Computed values

Experimentally, WS2 (P63/mmc) has a thermal conductivity of 53 W/(m K) (bilayer), a thermal conductivity of 124 W/(m K) (in the basal plane, 295 K) and a thermal conductivity of 2.9 W/(m K) (along c, 295 K, frequency-domain thermoreflectance).
Q: What does r2SCAN+D3(BJ) give for 3R-WS2 in R3m?
A: The lowest optical phonon at the zone centre (negative if imaginary) is 299.8 cm⁻¹, the mean lattice thermal conductivity at 300 K is 131.8 W/(m K), the lattice thermal conductivity across the c axis at 300 K is 196.1 W/(m K), the lattice thermal conductivity along the c axis at 300 K is 3.424 W/(m K) and the mean lattice thermal conductivity at 300 K with a single isotope of each element is 182.4 W/(m K).

Task: estimate the r²SCAN result for CaRuNiO6 in P312.
Answer: lowest optical phonon at the zone centre (negative if imaginary) -49.65 cm⁻¹

Task: estimate the r2SCAN+rVV10 result for In2As2STe5 in R3m (on the lattice of Bi2As2STe5).
Answer: lowest optical phonon at the zone centre (negative if imaginary) -27.73 cm⁻¹

Q: What does HSE06 give for Fr2BaSrF6 in Fm-3m (+2% biaxial strain in the (111) plane)?
A: The lowest optical phonon at the zone centre (negative if imaginary) is -58.15 cm⁻¹.

Task: estimate the PET-OMat-S+D3(BJ) (machine-learned potential) result for ordered In0.5Al0.5P in P3m1 (at 4 GPa).
Answer: lowest optical phonon at the zone centre (negative if imaginary) 56.89 cm⁻¹, mean lattice thermal conductivity at 300 K 27.34 W/(m K), lattice thermal conductivity across the c axis at 300 K 30.50 W/(m K), lattice thermal conductivity along the c axis at 300 K 21.04 W/(m K) and mean lattice thermal conductivity at 300 K with a single isotope of each element 27.40 W/(m K)

Q: What does r2SCAN+D3(BJ) give for Bi2 S1 Sb2 Se1 Te4 in Cm (+2% uniaxial strain along [001], other dimensions held)?
A: The lowest optical phonon at the zone centre (negative if imaginary) is 34.95 cm⁻¹.

Task: estimate the r²SCAN result for HfZr5Al3N3 (hafnium zirconium aluminum nitride) in Cm (on the lattice of HfZr5Ga3N3).
Answer: lowest optical phonon at the zone centre (negative if imaginary) 89.32 cm⁻¹

Task: estimate the PBEsol result for As1 C2 Lu4 Sb1 in P-6m2.
Answer: lowest optical phonon at the zone centre (negative if imaginary) 47.31 cm⁻¹

Q: What does PBEsol give for NiAgZn5 in P4/mmm?
A: The lowest optical phonon at the zone centre (negative if imaginary) is 66.87 cm⁻¹.

Q: What does HSE06 give for La2FeAlO6 (lanthanum iron aluminum oxide) in I4/m (remark: not the ground state)?
A: The lowest optical phonon at the zone centre (negative if imaginary) is -83.07 cm⁻¹.

Q: What does HSE06 give for Ba1 Li2 Mg1 O8 V2 in P-3?
A: The lowest optical phonon at the zone centre (negative if imaginary) is 97.43 cm⁻¹.

Q: What does rVV10 give for AgZnCl3 in Cmc21?
A: The lowest optical phonon at the zone centre (negative if imaginary) is 19.11 cm⁻¹.

Task: estimate the r²SCAN result for ordered In1.5Al0.5O3 in P-6m2 (-0.8% uniaxial strain along [11-20]).
Answer: lowest optical phonon at the zone centre (negative if imaginary) 83.37 cm⁻¹

Q: What does PBEsol give for intermetallic AlZr2Au3 in P4/mmm?
A: The lowest optical phonon at the zone centre (negative if imaginary) is 55.50 cm⁻¹, the resistivity from phonons at 300 K (in the basal plane) is 17.56 μΩ cm, the resistivity from phonons at 300 K (along c) is 27.43 μΩ cm, the electron-phonon coupling constant λ is 0.623 and the electrons' mean free path at 300 K is 5.068 nm.

Q: What does PBEsol give for BeHg2Zn2Se5 (beryllium mercury zinc selenide) in I-4m2 (-1.2% uniaxial strain along [100])?
A: The lowest optical phonon at the zone centre (negative if imaginary) is 23.63 cm⁻¹.

Task: estimate the SevenNet-l3i5 (machine-learned potential) result for Cr2Ta2C3 (chromium tantalum carbide) in C2/m (+1% biaxial strain in the (010) plane).
Answer: lowest optical phonon at the zone centre (negative if imaginary) 88.59 cm⁻¹